Formula; Space group; System; Theory; Calculated direct band gap [eV]; lab value
magnesium oxide (MgO); Fm-3m; +2.4% equibiaxial strain in (001), other strain components zero; SCAN; 5.191; unstrained MgO (Fm-3m): band gap = 7.6 eV
tin dioxide (SnO2); P3_121; -; r2SCAN+D3(BJ); 2.342; SnO2 (P42/mnm): band gap = 3.6 eV (300 K, optical)
SiGe; P3m1; +1.6% equibiaxial strain in (0001), other strain components zero; PBEsol0; 1.442; -
K2Li8TaNbO10; P1; -0.8% biaxial strain in the (010) plane; DFT (r2SCAN); 4.641; -